Task: estimate the DFT-r2SCAN result for Sc₂O₂Se (No. 164).
Answer: V/N 14.3 Å^3/atom

Q: What does PBEsol+DMFT at 600 K, paramagnetic give for ZnCr₂S₄ (No. 74) (double counting: following, kelvin: 600)?
A: The paramagnetic DFT+DMFT gap is 0.6 eV, the largest long-lived local moment along one axis in paramagnetic DMFT is 3.1 Bohr magnetons and the largest DMFT instantaneous on-site magnetic moment (z component) is 3.32 Bohr magnetons.

Task: estimate the DFT-r2SCAN result for Cd₂AsCl (No. 115).
Answer: formation enthalpy -0.59 eV/atom

Q: What does r2SCAN linear response, mean field give for LiFeSe₂ (No. 122) (transition: Néel)?
A: The linear-response MFA antiferromagnetic transition temperature T_N is 1308 K.

Task: estimate the DFT-r2SCAN result for NH₄(HF)₂F (No. 44).
Answer: V/N 8.5 Å^3/atom

Task: estimate the DFT-r2SCAN result for La₃HgN (No. 221).
Answer: rigidity modulus 37 GPa and tensile modulus 95 GPa

Task: estimate the DFT-r2SCAN result for YZrPS₂ (No. 70).
Answer: mass per unit volume 3.72 g/cc and energy of cohesion 5.62 eV/atom

Q: What does r2SCAN+U give for La₂CuFeO₆ (No. 148)?
A: The largest local moment is 4.01 Bohr magnetons and the saturation magnetisation μ_0M_s is 0.68 T.

Task: estimate the DFT-r2SCAN result for beta-Ni(OH)₂.
Answer: theoretical min. direct gap 3.08 eV
When Ni(OH)2 (P-3m1) is measured, the optical gap is 3.7 eV (approximate, p-type, discharged electrode material, optical absorption).

Task: estimate the r2SCAN+rVV10 result for Ba(IO₃)₂ (No. 147).
Answer: mass per unit volume 5.07 g/cc, formation energy with respect to competing phases 44 meV per atom and energy of cohesion 3.62 eV/atom
When Ba(IO3)2 (C2/c) is measured, the density is 5.23 g/cm³ (293 K).

Task: estimate the HSEsol result for K2GeF6 (P63mc).
Answer: net magnetic moment μ 0.00 Bohr magnetons per atom

Q: What does diffusion Monte Carlo on cohesion (with LDA's fixed nodes) give for MgO (No. 225)?
A: The cohesive energy E_coh from diffusion quantum Monte Carlo is 5.13 eV/atom.
In the lab, MgO (Fm-3m) shows a cohesive energy of 5.225 eV per atom.

Q: What does DFT-r2SCAN give for NdMg₆Pt₃ (No. 187) (remark: 4f moments left out)?
A: The net magnetic moment μ is 0.00 Bohr magnetons per atom.

Task: estimate the r2SCAN+rVV10 result for ordered PtSn₀.₅Ge₀.₅Te (No. 2).
Answer: net magnetic moment μ 0.00 Bohr magnetons per atom

Task: estimate the DFT-r2SCAN result for NbB3 (C2/m).
Answer: net magnetic moment μ 0.00 Bohr magnetons per atom

Task: estimate the DFT-r2SCAN result for Ba₄CoFe₃O₁₁ (No. 107).
Answer: V/N 13.2 Å^3/atom

Q: What does r2SCAN, quasi-harmonic to first order give for VRuRhZn (No. 129)?
A: The αV/3 at room temperature (r2SCAN) is 7.9 ppm/K, the r²SCAN mean coefficient of linear thermal expansion (CLTE) between 300 and 1000 K is 8.4 ppm/K and the average Grüneisen parameter at room temperature (r2SCAN) is 1.95.

Q: What does HSEsol give for Al₂Se₃ (No. 36)?
A: The formation enthalpy is -0.99 eV/atom.
Measurements on Al2Se3 (phase not stated) find a formation enthalpy of -540 kJ/mol (298 K).

Task: estimate the r2SCAN with spin-orbit coupling result for Rb₃HgF₅ (No. 15).
Answer: electronic band gap Eg at the r²SCAN+SOC level 2.45 eV

Task: estimate the DFT-r2SCAN result for V(PO₄)(OH) (No. 15).
Answer: V/N 10.2 Å^3/atom

Q: What does an optimally tuned hybrid with spin-orbit coupling give for scheelite-type NaBiW₂O₈ (No. 82)?
A: The theoretical electronic band gap is 4.18 eV.
Experiment gives NaBiW2O8 (alloy, I41/a) a band gap of 3.6 eV (10 K, optical transmission).

Task: estimate the DFT-r2SCAN result for GdMgPt₂ (No. 225).
Answer: net magnetic moment μ 1.80 Bohr magnetons per atom

Q: What does DFT-PBEsol give for NaBO₂ (No. 167)?
A: The theoretical min. direct gap is 4.14 eV.

Task: estimate the DFT-r2SCAN result for HfFe₅ (No. 216).
Answer: net magnetic moment μ 1.95 Bohr magnetons per atom

Q: What does DFT-r2SCAN give for Mn₆Co₂N (No. 139)?
A: The net magnetic moment μ is 1.16 Bohr magnetons per atom.

Task: estimate the DFT-r2SCAN result for Li₄Ir₃SnC (No. 156).
Answer: mass per unit volume 9.65 g/cc, energy of cohesion 4.46 eV/atom and D(EF) 0.33 per eV per atom

Q: What does DFT-r2SCAN give for Hf₃Ta₃NiGa₂ (No. 189)?
A: The theoretical electronic band gap is 0.00 eV.

Task: estimate the DFT-PBE result for NiSi₂P₃ (No. 44).
Answer: formation enthalpy -0.29 eV/atom

Task: estimate the r2SCAN+rVV10 result for TaTe2 (R3m).
Answer: Fermi-level spin polarization magnitude 17 %

Q: What does DFT-r2SCAN give for Ni₃SnP₂ (No. 36)?
A: The mass per unit volume is 7.18 g/cc, the formation energy with respect to competing phases is 30 meV per atom, the energy of cohesion is 4.40 eV/atom and the D(EF) is 0.35 per eV per atom.

Task: estimate the HSE06+D3 result for K₂LaBiTe₄ (No. 166).
Answer: V/N 35.4 Å^3/atom

Task: estimate the DFT-r2SCAN result for SrB₈O₇N₄ (No. 1).
Answer: formation enthalpy -2.19 eV/atom